First-principles data

We ran PET-OMat-S (machine-learned potential) on Al$_{2}$CoNi (P4/mmm, #123) (biaxial ε$_{∥}$ = +1%, (001) plane) and found that its strain energy per atom is 0.636 meV atom⁻¹ and its mean in-plane stress σ$_{∥}$ (positive = tensile) is 0.898 GPa.
We ran LDA on beta-bismuth monoiodide (starting from C2/m structure 1) (remark: doubtful: it includes the strain energy of another functional's geometry) and found that its ΔE$_{f}$ is -0.52 eV atom⁻¹. Experimentally, it has a formation enthalpy of -13.33 kcal/mol (298 K).
When HfSSe (P3m1, #156) is calculated with HSE06, the computed bandgap energy is 0.89 eV.
We ran PBE+U on CoFeO$_{6}$Y$_{2}$ (P2$_{1}$/c, #14) and found that its ΔE$_{f}$ is -2.77 eV atom⁻¹.
When RhRu (R$\bar{3}$m, #166) (biaxial ε$_{∥}$ = -2.25%, (11$\bar{2}$0) plane) is calculated with PET-OMat-S (machine-learned potential), the average volume per atom is 13.5 Å³ per atom.
We ran HSE06@PBE on KYF4 (R-3m) and found that its computed bandgap energy is 9.23 eV.
We ran r²SCAN on monoclinic potassium hexachlorostannate (biaxial ε$_{∥}$ = +2.4%, (010) plane) and found that its a-axis length is 7.236 Å, its lattice constant b is 7.026 Å, its unit-cell parameter c is 12.49 Å, its D$_{calc}$ is 2.612 g/cc, its nearest-neighbor distance averaged over all atoms is 2.619 Å and its shortest center-to-vertex distance in the Sn coordination polyhedron is 2.447 Å. Measurements on K2SnCl6 (P21/c) find a = 6.983, b = 7.012 Å (40 K, neutron powder diffraction, on the paper's own axes). Measurements on unstrained K2SnCl6 (cubic, Fm-3m) find a density of 2.71 g/cm³.
When Mg4RhNi6P6 (Im-3m) is calculated with PBE, the maximum site-projected spin moment is 0.000 μ_B.
When Al$_{2}$Ni (P$\bar{3}$m1, #164) (uniaxially strained by -2.4% along [0001]) is calculated with EAM (force field), the wavenumber of the lowest-lying optical phonon at the Brillouin zone centre (negative if imaginary) is 165.6 cm⁻¹.
We ran PBE on cobalt ferrite (CoFe$_{2}$O$_{4}$) (Fd$\bar{3}$m, #227) (biaxial ε$_{∥}$ = -1%, (001) plane) and found that its electronic DOS in a window of about ±0.4 eV centered on the Fermi energy is 0.759 states/eV per atom, its spin polarization near E$_{F}$ is -95.07 % and its maximum site-projected spin moment is 2.258 μ_B.
We ran PBEsol on cadmium selenide (CdSe) (Fm$\bar{3}$m, #225) and found that its D$_{calc}$ is 7.102 g/cc, its nearest-neighbor distance averaged over all atoms is 2.818 Å, its a-axis length is 5.636 Å and its minimum nearest-neighbour distance for Cd is 2.818 Å. In experiments on CdSe (P63mc), the density is 5.74 g/cm³ (300 K).
We ran r²SCAN+D4 on B$_{7}$GaN$_{8}$ (Imm2, #44) (pressurized to 1.5 GPa) and found that its m$_{e}$* is 0.56 m_e.